Calculated properties

With PET-MAD-S 1.6 (machine-learned potential), we obtain for InAlGaN3 [Pmm2] (SL with (m, n) = (1, 1)) a V/N of 12.3 Å3/atom. As measured, CaH2 (Pnma) has a volume of 11.98 Å³/atom (diffraction). With PET-OMat-S+D3(BJ) (machine-learned potential), we obtain for CaH2 [Fm-3m] a V/N of 12.8 Å3/atom.